Formula  Symmetry  System  Functional  Result  measured
CaPdAg  Imma  -  GGA-PBEsol  lowest optical phonon at the zone centre (negative if imaginary) 69.78 cm⁻¹; electron-phonon coupling constant λ 0.134; electrons' mean free path at 300 K 22.75 nm  -
InSb3SeTe5  R3m  on the lattice of BiSb3SeTe5  GGA-PBEsol  calculated smallest direct gap 0.305 eV  -
Ga2Ru  Fddd  +2.25% biaxial strain in the (001) plane  r²SCAN  energy relative to the unstrained cell 11.97 meV/atom; mean in-plane stress, positive in tension 5.997 GPa  -
Al7PAs5Sb  R3m  on the lattice of Ga7PAs5Sb  LDA  calculated band gap 0.48 eV  -
W2SO5  P4mm  -  PBE0  lowest optical phonon at the zone centre (negative if imaginary) -51.12 cm⁻¹  -
ZrTiAgIn  P4mm  on the lattice of ZrTiCuIn  GGA-PBEsol  mean distance to the nearest neighbour 2.808 Å; mean distance from the Ag site to its 12 nearest neighbours 2.886 Å  -
rhombohedral lanthanum aluminate  -  -4.5% biaxial strain in the (0001) plane  MACE-MPA-0 (machine-learned potential)  volume 10.4 Å³ per atom  unstrained LaAlO3 (R-3c): volume = 11.05 Å³/atom (diffraction)
Ca3SrNb2O9  P-3m1  -  GGA-PBEsol  volume 14.8 Å³ per atom  -